DFT results

## CsGaO2 (C2/c)
r2SCAN meta-GGA results
ΔHf: -1.9 eV atom⁻¹

## GaSi2P (Pmm2)
r2SCAN meta-GGA results
ΔHf: -0.2 eV atom⁻¹

## Co3O5(OH) (Pmn2_1)
r2SCAN meta-GGA results
G: 155 GPa
Young's modulus: 384 GPa

## CoMnF6 (P312)
r2SCAN+U results
ΔHf: -2.5 eV atom⁻¹

## U3SiB4 (Pmmm)
r2SCAN meta-GGA results
D_calc: 12.63 g/cc
signed distance to the hull of all other phases (positive above): 85 meV atom⁻¹
cohesive energy: 6.18 eV atom⁻¹
density of states at the Fermi level: 0.80 per eV per atom

## WCo2ZnAl4 (I4/mmm)
r2SCAN meta-GGA results
ΔHf: -0.3 eV atom⁻¹

## NaMnSbO3 (P-1)
r2SCAN+U results
calculated electronic band gap: 2.7 eV

## Pb2OF2 (P4_2/nmc)
r2SCAN meta-GGA results
net magnetic moment μ: 0.0 μ_B/atom

## Ti2MnSi2 (C2/m)
r2SCAN meta-GGA results
ΔHf: -0.6 eV atom⁻¹

## Cu2MnSiS4 (Pmn21)
r2SCAN meta-GGA results
calculated minimum direct energy gap: 1.68 eV

## marcasite-type NaO2
r2SCAN meta-GGA results
largest site-resolved magnetic moment: 0.31 Bohr magnetons
μ_0M_s: 0.00 T
energy advantage of parallel spin alignment over the best alternative arrangement: -9 meV per magnetic atom

## Be11C4N2 (C2/m)
AFQMC on cohesion (against r2SCAN+rVV10) results
cohesive energy correction ΔE_coh from AFQMC: -0.33 eV atom⁻¹

## Re8In2P (P4/mmm)
r2SCAN meta-GGA results
net magnetic moment μ: 0.0 μ_B/atom

## LaAs2 (C2/m)
r2SCAN meta-GGA results
cell volume per atom: 25 Å³ per atom
expt.: LaAs2 (Cc): volume 24.90 Å³/atom (295 K, diffraction)

## Sr2Bi2Ni3O12 (P312)
r2SCAN meta-GGA results
cell volume per atom: 14 Å³ per atom

## Fe3Si (Pm-3m)
r2SCAN meta-GGA results
B0: 168 GPa